[MACE-MPA-0 (machine-learned potential)] ordered Ta0.5Nb0.5MoAl6 in Pmmm, uniaxial strain ε = -3.6% along [100]: average volume per atom = 14.9 A^3/atom
[PBEsol] InAlAsP in R3m: average volume per atom = 24.0 A^3/atom
[PBE] KAs4O6I in P6/mmm, under biaxial strain of +0.5% in the (0001) plane: average volume per atom = 20.1 A^3/atom; vs lab value: unstrained KAs4O6I (P6/mmm): volume = 18.45 Å³/atom (diffraction)
[PBE] Zn3InGaO6 in R3m: average volume per atom = 12.3 A^3/atom
[SevenNet-0+D3(BJ) (machine-learned potential)] PbTiO3 in P4mm: average volume per atom = 12.8 A^3/atom; vs lab value: volume = 12.68 Å³/atom (298 K, diffraction)
[LDA] Sb3AsSe3 in R3m, uniaxial strain ε = -1.2% along [1-100]: average volume per atom = 27.6 A^3/atom
[GFN1-xTB (tight binding)] ordered Ga0.4Al0.6P in I-4m2, under 3 GPa pressure: average volume per atom = 21.0 A^3/atom
[SevenNet-0 (machine-learned potential)] monoclinic WO3 in P21/c, uniaxial strain ε = +1.6% along [001] (remark: doubtful): average volume per atom = 14.5 A^3/atom; vs lab value: unstrained WO3 (P21/c): volume = 13.22 Å³/atom (diffraction)